{"formula": "As", "case": "sheet, +1% uniaxial strain in its plane, at right angles to a shortest lattice vector", "xc": "PBEsol", "in-plane strain perpendicular to the loading direction [%]": -0.446}
{"formula": "Cs3La3Si2I4", "sg": "Cc, No. 9", "xc": "PBE", "average volume per atom [Å³/atom]": 46}
{"formula": "CoRu", "sg": "Pm-3m, No. 221", "xc": "RPBE", "theoretical band gap [eV]": 0.0}
{"formula": "rock-salt TiC", "sg": "Fm-3m", "xc": "LDA", "bulk modulus K [GPa]": 285, "measured": "bulk modulus 241 GPa (single crystal, 298 K)"}
{"formula": "rock-salt magnesium selenide", "sg": "Fm-3m, No. 225", "xc": "LDA", "theoretical band gap [eV]": 1.7, "measured": "MgSe (zinc blende, F-43m): band gap 4.05 eV (300 K)"}
{"formula": "Pb2SnTiO6", "sg": "P4/mmm", "xc": "PBE", "formation enthalpy [eV atom⁻¹]": -1.7}
{"formula": "tin dioxide (SnO2)", "sg": "P3_121, No. 152", "xc": "LDA", "remark": "doubtful", "hole effective mass mh* harmonically averaged over directions [m_0]": 2.772}
{"formula": "arsenic triselenide (As2Se3)", "case": "two-dimensional crystal, +1.6% uniaxial strain along a shortest lattice vector, other dimensions held", "xc": "HSE06@PBE", "conduction band minimum below the vacuum level [eV]": 3.4}
{"formula": "calcite-type chromium borate", "xc": "r2SCAN", "average volume per atom [Å³/atom]": 9, "measured": "volume 8.59 Å³/atom (diffraction)"}
{"formula": "rock-salt InN", "sg": "Fm-3m", "case": "on the lattice of ScN", "xc": "PBEsol", "Voigt-Reuss-Hill Poisson ratio ν_VRH": 0.292, "aggregate compressional wave velocity VP [km s⁻¹]": 7.215, "speed of sound (shear waves, polycrystal) [km s⁻¹]": 3.908, "Debye characteristic temperature from elastic data [K]": 581.6, "measured": "unstrained InN (wurtzite, P63mc): Debye temperature 660 K (calorimetric, calorimetry)"}
{"formula": "Mn2Ni2N", "sg": "Cmmm, No. 65", "case": "at 6 GPa", "xc": "PW91", "magnetic moment [μB/atom]": 1.2}
{"formula": "4H-zinc sulfide", "case": "+4.5% shear strain between [11-20] and [1-100]", "xc": "MACE-MPA-0 (machine-learned potential)", "E(ε) − E(0) [meV per atom]": 3.780, "shearing stress (τ) [GPa]": 1.338}
{"formula": "InAuO", "sg": "P4/mmm", "xc": "SevenNet-l3i5 (machine-learned potential)", "average volume per atom [Å³/atom]": 17}
{"formula": "NaMnH3", "sg": "Pm-3m, No. 221", "xc": "PBEsol", "remark": "not the ground state", "average volume per atom [Å³/atom]": 10}
{"formula": "CdMnTe2", "sg": "Pmmm, No. 47", "case": "+2.4% shear strain between [010] and [100]", "xc": "PBEsol", "magnetic moment [μB/atom]": 0.0}
{"formula": "GeSb2Se4", "case": "two-dimensional crystal, +1% uniaxial strain in its plane, at right angles to a shortest lattice vector", "xc": "rev-vdW-DF2", "E(ε) − E(0) [meV per atom]": 0.502, "uniaxial stress as force per unit width (positive for tension) [N/m]": 0.785}